With r²SCAN, we obtain for Pd₁₂PtZn₃ in P4/mmm, no. 123 an imaginary part of the interband dielectric function at 0.5 eV of 93, an imaginary part of the interband dielectric function at 0.75 eV of 70, an imaginary part of the interband dielectric function at 1 eV of 51, an imaginary part of the interband dielectric function at 1.25 eV of 33, an imaginary part of the interband dielectric function at 1.5 eV of 25 and an imaginary part of the interband dielectric function at 2 eV of 16.
Calculations on InTi₃Zn in C2/m, no. 12 with r²SCAN yield an electric field gradient (EFG) Vzz at zinc nuclei of -2.06 ×10²¹ V/m², an EFG asymmetry parameter η at the Zn site of 0.73, an absolute value of the nuclear quadrupole coupling constant of zinc of 6.08 MHz, a max. NQR freq. (Zn) of 1.68 MHz, an electric field gradient (EFG) Vzz at indium nuclei of 7.61 ×10²¹ V/m² and an EFG asymmetry parameter η at the In site of 0.18.
Calculations on CoFe₃La₂Si₄ in P4̄m2, no. 115 with r²SCAN yield a d ln μ/d ln V of the magnetic moment μ of 1.55 and a bulk modulus of elasticity of 99.2 GPa.
Calculations on PdSn₆Sr₂ in Amm2, no. 38 with r²SCAN yield an average Bader volume of Sr of 20.5 Å^3, an average Bader volume of Pd of 24.2 Å^3 and an average Bader volume of Sn of 32.5 Å^3.
Experiment gives C12H10Ho2O16 (P-1) a volume of 10.17 Å³/atom (293 K, diffraction). Calculations on C₁₂H₁₀Ho₂O₁₆ in P1̄, no. 2 with r2SCAN+rVV10 yield a volume per atom of 9.7 Å³/atom.
Calculations on NaCoCrF6 in P-31c with r2SCAN+U yield an average on-site plus induced spin moment μs per Co of 3 Bohr magnetons and an average on-site plus induced spin moment μs per Cr of 3 Bohr magnetons.
With r2SCAN+rVV10 shifted to the HSE06 gap, we obtain for C₁₆H₁₂Cu₂HgI₄N₂S in C2/c, no. 15 a calculated onset–gap separation (E_onset − E_gap) of 0.13 eV, a direct absorption onset at α = 10 μm⁻¹ of 3.05 eV, an α at 589 nm (direct transitions only) of 0.00 per μm and a photovoltaic efficiency limit of a 0.5 μm film from direct optical transitions of 11.2 %.
With r²SCAN, we obtain for SrAg2As2 in I4/mmm (remark: metallic, and in good metals electrons carry most of the heat) a K/μ of 4.28, a longitudinal sound velocity of 3.59 km s⁻¹, a transverse acoustic velocity of 1.52 km s⁻¹, an average sound speed v_avg of 1.71 km s⁻¹, a Debye temperature (ΘD) of 181 K and a minimum lattice thermal conductivity κ_min of 0.47 W/(m·K).
Calculations on Ca₄N₅Tc in I4, no. 79 with r2SCAN with spin–orbit coupling yield a VB spin splitting of 29 meV, a spin-splitting coefficient αVB of 0.24 eV Å and a conduction-electron spin splitting of 31 meV.
With r²SCAN, we obtain for CsHgScF6 in P312 a hole eff. mass (ab plane) of 9.6 m₀ and an effective hole mass along the crystallographic c axis of 42 m₀.
With r2SCAN+rVV10, we obtain for K₄Pa₃PuTe₈ in R3̄m, no. 166 a Pa 6d partial density of states at the Fermi level per eV per Pa atom of 0.59, a Pa 5f partial density of states at the Fermi level per eV per Pa atom of 0.80, a Pu 6d partial density of states at the Fermi level per eV per Pu atom of 0.19, a Pu 5f partial density of states at the Fermi level per eV per Pu atom of 2.94, a Te 5s partial density of states at the Fermi level per eV per Te atom of 0.006 and a Te 5p partial density of states at the Fermi level per eV per Te atom of 0.050.
Calculations on CaCu₃Ga₂O₁₂Sb₂ in Pn3̄, no. 201 with r²SCAN yield a C11 of 358 GPa, a C12 of 133 GPa and a C44 of 103 GPa.
With r2SCAN shifted to the HSE06 gap, we obtain for Li₂O₇PbTa₂ in I4/mmm, no. 139 a direct absorption onset at α = 1 μm⁻¹ of 4.83 eV, a calculated onset–gap separation (E_onset − E_gap) of 1.32 eV, a direct absorption onset at α = 10 μm⁻¹ of 5.05 eV, an α at 589 nm (direct transitions only) of 0.00 per μm and a photovoltaic efficiency limit of a 0.5 μm film from direct optical transitions of 0.0 %.
Calculations on Ag₃F₉Hf in Cc, no. 9 with r²SCAN yield a mean net atomic charge of Ag from Bader analysis of 1.15 e, a mean net atomic charge of Hf from Bader analysis of 2.90 e and a mean net atomic charge of F from Bader analysis of -0.71 e.
With HSE, we obtain for BaV₂O₆ (barium metavanadate) in P3̄1m, no. 162 a calculated minimum direct energy gap of 3.12 eV and a calculated band gap with SOC of 2.84 eV.
Calculations on Ir₂MgSc₂ in Immm, no. 71 with r²SCAN yield a formation energy from the elements of -0.81 eV/atom.
Calculations on HfMnO₆Pt in P4₂nm, no. 102 with r2SCAN+U yield a K0 of 236 GPa.
Calculations on Ba₂LuO₆Pa in Fm3̄m, no. 225 with r²SCAN yield a volume per atom of 16.6 Å³/atom.
Calculations on Br₃H₃PbS in Cm, no. 8 with r2SCAN+rVV10 yield an electron occupation of the 6s subshell per lead atom of 2.0, a normalized first moment of the occupied Pb 6s projected density of states about the VBM of -6.48 eV, an electron occupation of the 6p subshell per lead atom of 1.4, an electron occupation of the 1s subshell per hydrogen atom of 0.6, a normalized first moment of the occupied H 1s projected density of states about the VBM of -6.50 eV and an electron occupation of the 3p subshell per sulfur atom of 4.0.
Calculations on HfRu₂Ta in P4/mmm, no. 123 with r²SCAN yield a mean net atomic charge of Hf from Bader analysis of 1.54 e, a mean net atomic charge of Ta from Bader analysis of 1.21 e and a mean net atomic charge of Ru from Bader analysis of -1.38 e.
With r2SCAN+rVV10, we obtain for HgSe in Pnma a C11 of 27.4 GPa, a C12 of 11.1 GPa, a C13 of 18.3 GPa, a C22 of 65.4 GPa, a C23 of 29.4 GPa and a C33 of 36.2 GPa.
With r²SCAN, we obtain for As₄Cl₃Nd₅O₁₂ in P2/c, no. 13 a b-axis hole effective mass of 1.6 m₀, a mh* (5° from a*) of 8.2 m₀ and a hole effective mass at 5° from the c axis of 26 m₀.
Calculations on PrPdP in P63/mmc with r²SCAN yield a C11 of 209 GPa, a C12 of 94.5 GPa, a C13 of 74.1 GPa, a C33 of 150 GPa and a C44 of 46.9 GPa.
Calculations on AsKO₄Rb₂ in I4̄2m, no. 121 with r2SCAN with spin–orbit coupling yield a VB spin splitting of 0.00 meV and a conduction-electron spin splitting of 0.00 meV.
Calculations on SrCoOsO6 in P312 with r2SCAN+U yield a volume per atom of 13.0 Å³/atom.
Calculations on SrLa2Ir in R-3m with r²SCAN yield an ωp of 2.83 eV, a root mean square (RMS) electron velocity on the Fermi surface of 4.00 ×10⁵ m/s, a bulk resistivity × electron mean free path of 26.6 ×10⁻¹⁶ Ω m², a plasma frequency along the direction where it is lowest of 2.74 eV, a largest principal plasma frequency of 2.99 eV and a resistivity–mean free path product along the best axis of 23.5 ×10⁻¹⁶ Ω m².
Calculations on Cs₂I₆NaTl₃ in C2/m, no. 12 with r2SCAN+rVV10 yield a volume per atom of 45.0 Å³/atom.
Calculations on F₈Na₆Ni in Fm3̄m, no. 225 with r2SCAN+U yield an average on-site plus induced spin moment μs per Ni of 2 Bohr magnetons.
With HSE, we obtain for BaCaO₉P₂V in P2₁/c, no. 14 a highest V on-site moment magnitude within atom-centered spheres of 0.72 Bohr magnetons.
Calculations on TbZn in Pm-3m with r²SCAN (remark: metallic, and in good metals electrons carry most of the heat) yield a K/μ of 1.97, a longitudinal sound velocity of 3.61 km s⁻¹, a transverse acoustic velocity of 1.98 km s⁻¹, an average sound speed v_avg of 2.21 km s⁻¹, a Debye temperature (ΘD) of 233 K and a minimum lattice thermal conductivity κ_min of 0.53 W/(m·K).
With r2SCAN+rVV10, we obtain for GeBr₂ (germanium dibromide) in Cmce, no. 64 an absolute value of the nuclear quadrupole coupling constant of bromine of 4.81 MHz and a max. NQR freq. (Br) of 2.70 MHz.
With r2SCAN+rVV10, we obtain for C12H12Cl2CuN4O10 in P-1 a C45 of 1.3 GPa, a C46 of -0.4 GPa and a C56 of -1.5 GPa.